First-principles data

At the PBEsol level, orthorhombic iron aluminum boride Fe<sub>2</sub>AlB<sub>2</sub> in Cmmm (remark: without LO-TO splitting) shows a maximum zone-center phonon frequency (no LO-TO splitting) of 901 cm⁻¹. According to rVV10, trigonal hafnium dioxide in P-3m1 (remark: without LO-TO splitting) has a maximum zone-center phonon frequency (no LO-TO splitting) of 542 cm⁻¹. In the lab, HfO2 (monoclinic, P21/c) shows a highest zone-centre phonon of 774 cm⁻¹ (highest Raman-active mode, Raman spectroscopy). At the PBEsol level, CuAu-ordered copper indium sulfide (biaxially strained by +1% in the (100) plane) (remark: without LO-TO splitting) shows a maximum zone-center phonon frequency (no LO-TO splitting) of 299 cm⁻¹. When unstrained CuInS2 (I-42d) is measured, the highest zone-centre phonon is 328 cm⁻¹ (infrared spectroscopy). According to PBEsol, trigonal BaLaPt<sub>2</sub>Bi<sub>2</sub> intermetallic in P-3m1 (remark: without LO-TO splitting) has a maximum zone-center phonon frequency (no LO-TO splitting) of 142 cm⁻¹. At the r²SCAN+D3(BJ)-ATM level, trigonal HfTi<sub>2</sub>SiC<sub>4</sub> in P3m1 (+1.6% biaxial strain parallel to (0001), zero out-of-plane strain) (remark: without LO-TO splitting) shows a maximum zone-center phonon frequency (no LO-TO splitting) of 809 cm⁻¹. At the PBEsol level, monoclinic scandium titanium carbide Sc<sub>2</sub>Ti<sub>4</sub>C<sub>3</sub> in C2/m (using the Zr<sub>4</sub>Sc<sub>2</sub>C<sub>3</sub> cell parameters) (remark: without LO-TO splitting) shows a maximum zone-center phonon frequency (no LO-TO splitting) of 539 cm⁻¹. At the CHGNet 0.3.0 (machine-learned potential) level, trigonal In<sub>4</sub>N<sub>2</sub>PSb in P3m1 (remark: doubtful: it relaxed to a cell whose proportions differ from the given one's by over 8%; without LO-TO splitting) shows a maximum zone-center phonon frequency (no LO-TO splitting) of 402 cm⁻¹. According to SevenNet-0 (machine-learned potential), tetragonal Cs<sub>2</sub>SnF<sub>3</sub>Br in I4mm (remark: without LO-TO splitting) has a maximum zone-center phonon frequency (no LO-TO splitting) of 413 cm⁻¹. At the HSE06 level, Cu3AsS4 in I-42m (remark: without LO-TO splitting) shows a maximum zone-center phonon frequency (no LO-TO splitting) of 379 cm⁻¹. At the PET-OMat-S (machine-learned potential) level, tetragonal La<sub>4</sub>SiGeS<sub>2</sub> in I-4m2 (remark: without LO-TO splitting) shows a maximum zone-center phonon frequency (no LO-TO splitting) of 225 cm⁻¹. At the PBEsol level, cubic palladium germanide Pd<sub>3</sub>Ge in Pm-3m (remark: without LO-TO splitting) shows a maximum zone-center phonon frequency (no LO-TO splitting) of 229 cm⁻¹. At the PET-MAD-S 1.6+D3(BJ) (machine-learned potential) level, δ-TaNO (biaxially strained by -1.5% in the (001) plane) (remark: without LO-TO splitting) shows a maximum zone-center phonon frequency (no LO-TO splitting) of 743 cm⁻¹. As measured, unstrained TaNO (P21/c) has a highest zone-centre phonon of 835 cm⁻¹ (powder, Raman at ambient conditions).